Computed values

formula & space group & system & functional & remark & result & observed \\
\hline
Sc6Zn2CO & Fm-3m & - & r2SCAN & - & formation energy -1.09 eV/atom & - \\
r-BN & R3m & +3% uniaxial strain along [11-20], other dimensions held & rMGGAC & - & calculated smallest direct gap 5.706 eV & BN (hexagonal layered, P63/mmc): smallest direct gap = 6.36 eV (film, 300 K, photocurrent excitation spectroscopy) \\
CuK2RbSe2 & I4/mmm & - & PBEsol & - & volume 37.4 Å³/atom & - \\
Ca$_8$AgAu$_3$ intermetallic & P422 & - & PBEsol & - & bulk modulus 37 GPa & - \\
hafnium tin telluride HfSn$_2$Te$_6$ & P-3m1 & +2% equibiaxial strain in (0001), other strain components zero & r2SCAN+SOC & - & density of states within about 0.2 eV of the Fermi level 0.224 states/eV per atom & - \\
Ga$_2$AlN$_2$P & Cm & - & PET-OMAD-S (machine-learned potential) & - & volume 13.6 Å³/atom & - \\
Heusler HfCo$_2$Ga & - & -3% uniaxial deformation along [111], cell otherwise fixed & r2SCAN & - & net magnetic moment 0.26 μB/atom & unstrained HfCo2Ga (L2_1, Fm-3m): saturation moment per atom = 0.135 μB \\
indium gallium phosphide InGa$_2$P$_3$ & P3m1 & (0001) biaxial strain, ε = +0.8% & GFN1-xTB (tight binding) & - & energy relative to the unstrained cell 1.287 meV/atom; mean in-plane stress, positive in tension 1.095 GPa & - \\
3R-TaSe2 & R3m & - & HSE06+D3(BJ) & without LO-TO splitting & highest zone-center phonon frequency 268 cm-1 & - \\
GaAl4N2P3 & I-4m2 & +0.8% biaxial strain in the (001) plane & SG4 & - & energy relative to the unstrained cell 0.841 meV/atom; mean in-plane stress, positive in tension 1.102 GPa & - \\
AgAuSn intermetallic & R-3m & - & PBEsol & - & lowest optical phonon at the zone centre (negative if imaginary) 35.57 cm⁻¹ & - \\
magnesium manganese oxide MgMn$_2$O$_8$ & P-3m1 & - & HSE06+D3 & doubtful: it relaxed to a cell whose proportions differ from the given one's by over 8% & calculated smallest direct gap 3.055 eV & - \\